{"formula": "Pt(111) [Fm-3m]/Ca2Ge(001) [Pnma] contact", "xc": "r²SCAN+rVV10 with HSE06 band edges", "remark": "this method failed a lab check: a barrier's change between two metals on one substrate", "electron barrier [eV]": 0.702, "hole barrier [eV]": -0.00770}
{"formula": "V3Sb(110) [Pm-3n]/LaSF(001) [P4/nmm] junction", "xc": "r²SCAN+rVV10", "remark": "this method failed a lab check: work of separation", "work of separation [J/m²]": 2.12}
{"formula": "CdSnP2(110) [I-42d] grown on CuBS2(110) [I-42d]", "xc": "r²SCAN+rVV10 with HSE06 band edges", "valence offset (film less substrate) [eV]": 0.444, "conduction offset (film less substrate) [eV]": -1.09}
{"formula": "AlInP2(100) [P-4m2] [zincblende (110)]/K3As(10-10) [P63/mmc] junction, lattice match 2", "xc": "r²SCAN+rVV10", "work of separation [J/m²]": 0.702, "shortest distance across [Å]": 2.45, "interface dipole [eV]": 2.15}
{"formula": "Cmce CoGe2(111) on P63mc AlN(10-10), fit 4", "xc": "r²SCAN+rVV10", "remark": "this method failed a lab check: work of separation", "work of separation [J/m²]": 1.70}
{"formula": "half-Heusler FeSbV", "case": "spin-paired calculation", "xc": "r2SCAN", "energy of formation [eV/atom]": -0.11}
{"formula": "tetragonal GeMgP2", "sg": "I-42d", "xc": "r2SCAN", "strain at the best match to Si(001) that keeps its symmetry [%]": 5.6, "smallest cell that fits Si(001) within 2% [Å²]": 133, "strain at the best simple match to Si(001) that keeps its symmetry [%]": 5.56, "strain at the best simple match to Si(001) [%]": 5.6}
{"formula": "ThO2(110) [Fm-3m]/Si(100) [Fd-3m] junction, lattice match 4", "xc": "r²SCAN+rVV10", "shortest distance across [Å]": 1.73, "interface dipole [eV]": -3.33}
{"formula": "Pm-3m LaCd(100) on P63/mmc GaSe(0001), fit 2", "xc": "r²SCAN+rVV10", "remark": "this method failed a lab check: work of separation", "work of separation [J/m²]": 1.97}
{"formula": "Pnnm CrB4(001) on R-3c LaAlO3(0001)", "xc": "r²SCAN+rVV10", "shortest distance across [Å]": 1.45, "interface dipole [eV]": 1.74}
{"formula": "CoMo gate on a-ZrO2", "xc": "r2SCAN", "remark": "a learned potential made the glass; this method failed a lab check: effective work function on HfO₂", "effective work function [eV]": 4.12}
{"formula": "Al(100) [Fm-3m]/Ta3N5(023) [Cmcm] contact", "xc": "r²SCAN+rVV10 with HSE06 band edges", "remark": "this method failed a lab check: a barrier's change between two metals on one substrate", "electron barrier [eV]": 0.146, "hole barrier [eV]": 2.09}
{"formula": "InTe(111) [Fm-3m]/GeSe(100) [Pnma] junction", "xc": "r²SCAN+rVV10", "shortest distance across [Å]": 2.95, "interface dipole [eV]": -0.237}
{"formula": "Ir3Ti gate on a-HfO2", "xc": "r2SCAN", "remark": "a learned potential made the glass", "work function of the parted electrode [eV]": 4.19, "unrelaxed work of separation [J/m²]": 2.60}
{"formula": "F-43m BN(100) on Fm-3m BaO(100)", "xc": "r²SCAN+rVV10", "work of separation [J/m²]": 1.68, "shortest distance across [Å]": 1.40, "interface dipole [eV]": 2.87}
{"formula": "orthorhombic BaCdS2", "sg": "Pnma", "measured": "volume = 26.38 Å³/atom (diffraction)", "xc": "r²SCAN+rVV10", "volume [Å³/atom]": 26.3}
{"formula": "alumotantite (AlO4Ta)", "measured": "density = 7.47 g/cm³ (alumotantite)", "xc": "r2SCAN", "density [g/cm³]": 7.52, "energy above competing phases [meV/atom]": -28, "cohesive energy [eV/atom]": 7.01}
{"formula": "P42/mnm TiO2(110) on F-43m NbFeSb(110)", "xc": "r²SCAN+rVV10 with HSE06 band edges", "valence offset (film less substrate) [eV]": -2.55, "conduction offset (film less substrate) [eV]": -0.432}
{"formula": "AlInN2(100) [Pmc21] [wurtzite (11-20)] grown on NaLuS2(10-14) [R-3m]", "xc": "r²SCAN+rVV10 with HSE06 band edges", "valence offset (film less substrate) [eV]": 0.248, "conduction offset (film less substrate) [eV]": -0.485}
{"formula": "Im-3m Ta(110) on Cmcm Ta3N5(001)", "xc": "r²SCAN+rVV10", "remark": "this method failed a lab check: work of separation", "work of separation [J/m²]": 4.09}
{"formula": "I4/mcm W2B(001) on Pnma CaSnO3(010)", "xc": "r²SCAN+rVV10", "shortest distance across [Å]": 1.92, "interface dipole [eV]": 1.55}
{"formula": "Amm2 BaTiO3(100) on Pm-3m BaSnO3(100)", "xc": "r²SCAN+rVV10 with HSE06 band edges", "valence offset (film less substrate) [eV]": 0.272, "conduction offset (film less substrate) [eV]": 1.20}
{"formula": "NiAs(10-10) [P63/mmc]/CaS(100) [Fm-3m] junction", "xc": "r²SCAN+rVV10", "remark": "this method failed a lab check: work of separation", "work of separation [J/m²]": 0.473}
{"formula": "Fm-3m Ag(100) on I4/mmm Ba2SnO4(001)", "xc": "r²SCAN+rVV10", "shortest distance across [Å]": 2.55, "interface dipole [eV]": 2.16}
{"formula": "CoAl(110) [Pm-3m]/CuBr(110) [F-43m] junction", "xc": "r²SCAN+rVV10", "remark": "this method failed a lab check: work of separation", "work of separation [J/m²]": 1.62}
{"formula": "trigonal Mg3SSe2", "sg": "P-3m1", "xc": "r2SCAN", "theoretical band gap [eV]": 2.58}
{"formula": "C2/m TiO(001) on Pnna BiTaO4(010)", "xc": "r²SCAN+rVV10 with HSE06 band edges", "remark": "this method failed a lab check: a barrier's change between two metals on one substrate", "electron barrier [eV]": 0.904, "hole barrier [eV]": 3.31}
{"formula": "Y(0001)/1L MoSe2 contact", "xc": "r²SCAN+rVV10", "unrelaxed work of separation [J/m²]": 1.98, "spacing [Å]": 2.39, "work function of the contact [eV]": 3.34, "change of vacuum level on adding the sheet [eV]": 1.20}
{"formula": "TiN(100) [Fm-3m]/Ba4Sb2O(001) [I4/mmm] junction", "xc": "r²SCAN+rVV10", "shortest distance across [Å]": 2.82, "interface dipole [eV]": 0.468}
{"formula": "Pa-3 RuSe2(100) on Pm-3m BaSnO3(100)", "xc": "r²SCAN+rVV10 with HSE06 band edges", "valence offset (film less substrate) [eV]": 0.238, "conduction offset (film less substrate) [eV]": -1.12}
{"formula": "Cu(111) on SrO(001) (rock salt structure)", "xc": "r²SCAN+rVV10 with HSE06 band edges", "electron barrier [eV]": 2.35}
{"formula": "a-Ba2Y2O5 gate dielectric on GaN", "xc": "r²SCAN with hybrid band edges", "remark": "a learned potential made the glass; this method failed a lab check: barrier for electrons", "electron barrier [eV]": 1.10}